First-principles data

Task: estimate the GW (G₀W₀@PBE) result for rhombohedral perovskite potassium niobium oxide (at 4 GPa).
Answer: computed direct band gap 4.057 eV

When GeO2 (P42/mnm) at ambient pressure is measured, the volume is 9.21 Å³/atom (diffraction).
Q: What does PBEsol give for rutile germanium oxide (at 6 GPa)?
A: The volume per atom is 9.2 Å3/atom.

Task: estimate the LDA result for cubic barium chloride (Fm-3m) (at 6 GPa).
Answer: directionally averaged hole effective mass (harmonic mean) 0.924 m_0

Task: estimate the PBE result for tetragonal Al<sub>2</sub>PAs (P-4m2) (+2% biaxial strain in the (001) plane).
Answer: volume per atom 22.7 Å3/atom

In experiments on Rb2TiCl6 (Fm-3m), the volume is 27.13 Å³/atom (diffraction).
Q: What does LDA give for vacancy-ordered double perovskite rubidium hexachlorotitanate (Fm-3m)?
A: The volume per atom is 24.2 Å3/atom.

Q: What does optB88-vdW give for trigonal PtCuAl<sub>2</sub> (P3m1) (remark: doubtful)?
A: The avg. Fermi velocity v<sub>F</sub> is 6.955 10⁵ m/s.

When unstrained Sn (Fd-3m) is measured, the volume is 34.19 Å³/atom (diffraction).
Q: What does PET-OMAD-S (machine-learned potential) give for α-tin (Fd-3m) (+1.5% biaxial strain in the (001) plane)?
A: The volume per atom is 35.2 Å3/atom.

Q: What does PET-OMAD-S (machine-learned potential) give for hexagonal TiWAlC (P-6m2) (remark: without LO-TO splitting)?
A: The highest Γ-point phonon frequency is 693 cm⁻¹.

Q: What does WC give for tetragonal TaTiC<sub>2</sub> (P4/mmm)?
A: The DOS within ~0.2 eV of E<sub>F</sub> is 0.296 states/eV per atom and the avg. Fermi velocity v<sub>F</sub> is 6.865 10⁵ m/s.

Task: estimate the PET-OMAD-S (machine-learned potential) result for cubic ScCu (Pm-3m) (on the lattice of ScAu).
Answer: aggregate compressional wave velocity V<sub>P</sub> 4.503 km/s, isotropic aggregate V<sub>S</sub> 2.540 km/s and Debye temperature (elastic) 316.1 K

Task: estimate the LDA result for hexagonal Pd<sub>2</sub>AgSn (P-6m2).
Answer: DOS within ~0.2 eV of E<sub>F</sub> 0.367 states/eV per atom and avg. Fermi velocity v<sub>F</sub> 6.601 10⁵ m/s

Task: estimate the AM05 result for hexagonal Zr<sub>2</sub>RuC (P6<sub>3</sub>/mmc).
Answer: ΔH<sub>f</sub> -0.48 eV per atom

Task: estimate the rSCAN result for tetragonal BGa<sub>2</sub>AlN<sub>4</sub> (P-42m).
Answer: directionally averaged hole effective mass (harmonic mean) 0.610 m_0

Q: What does LDA give for cubic cesium hexaiodotellurate (Fm-3m) (at 1 GPa)?
A: The volume per atom is 39.6 Å3/atom.

Measurements on Cu (Fm-3m) find a bulk modulus of 137 GPa (fcc).
Q: What does LDA give for copper?
A: The bulk modulus B is 201 GPa.

In the lab, InP (F-43m) at ambient pressure shows an electron mass of 0.079 m_e (298 K, density-of-states).
Q: What does PBEsol+D3(BJ) give for indium(III) phosphide (at 8 GPa)?
A: The conduction-band effective mass is 0.10 m_0.

Task: estimate the r²SCAN+D3(BJ) result for hexagonal Au<sub>2</sub>CuIn (P-6m2) (remark: doubtful).
Answer: avg. Fermi velocity v<sub>F</sub> 10.01 10⁵ m/s

As measured, PbSe (Fm-3m) has a bulk modulus of 54.1 GPa.
Task: estimate the LDA result for rock-salt PbSe (Fm-3m).
Answer: bulk modulus B 59 GPa

Experiment gives ScNi2Sn (Fm-3m) a volume of 15.10 Å³/atom (diffraction).
Task: estimate the SCAN result for Heusler ScNi<sub>2</sub>Sn.
Answer: volume per atom 14.8 Å3/atom

When Na2Te (Fm-3m) at ambient pressure is measured, the volume is 32.60 Å³/atom (diffraction).
Task: estimate the PET-OMAD-S (machine-learned potential) result for cubic sodium telluride (Fm-3m) (at 4.5 GPa).
Answer: volume per atom 27.0 Å3/atom

Task: estimate the PBEsol result for tetragonal YPd<sub>2</sub>Si<sub>2</sub> (I4/mmm).
Answer: out-of-plane (c-axis) ρλ product 7.502 10⁻¹⁶ Ω m²

Task: estimate the LAK result for gallium antimonide (+0.75% biaxial strain in the (110) plane).
Answer: E<sub>strain</sub> 1.279 meV/atom and average in-plane stress (tensile positive) 0.771 GPa

Task: estimate the PET-OMAD-S (machine-learned potential) result for Pt3Au (Pm-3m).
Answer: bulk modulus B 239 GPa

Q: What does LDA (VWN) give for θ-tantalum mononitride (+1.5% uniaxial strain along [1-100])?
A: The DOS within ~0.2 eV of E<sub>F</sub> is 0.037 states/eV per atom.